Computed values

BEEF-vdW run on CuFeSe2 (P-42m) finished: enthalpy of formation = -0.28 eV atom⁻¹
DFT (LDA) run on orthorhombic LaGaO3 (Pnma) finished: unit cell dimension a = 5.431 Å, b-axis lattice constant = 7.681 Å, lattice constant c = 5.458 Å [observed: a = 5.492 Å (295 K, diffraction, on the paper's own axes)]
rev-vdW-DF2 run on YCu2 (Imma) finished: elastic constant C33 = 123 GPa, elastic constant C44 = 16.7 GPa, elastic constant C66 = 18.5 GPa
DFT (LDA) run on trirutile cobalt tantalate finished: unit cell dimension a = 4.706 Å, lattice constant c = 8.881 Å [observed: a = 4.736, c = 9.171 Å (powder, neutron diffraction)]
r²SCAN+D3 run on YbNaS₂ (R-3m) finished: spin moment per Yb atom = 0.77 μ_B
DFT-PBEsol run on red bronze KMo3O9 (C2/m) finished: mean atomic volume = 13.9 Å^3/atom [observed: volume = 13.59 Å³/atom (diffraction)]
BLYP run on chalcopyrite copper aluminum disulfide (I-42d) finished: isotropic shear modulus = 36.0 GPa, tensile modulus (isotropic) = 91.8 GPa, polycrystalline Poisson's ratio ν = 0.276, elastic constant C11 = 97.4 GPa, elastic constant C12 = 50.7 GPa, elastic constant C13 = 54.3 GPa
LAK run on Al₂₀V₂La (Fd-3m) finished: enthalpy of formation = -0.21 eV atom⁻¹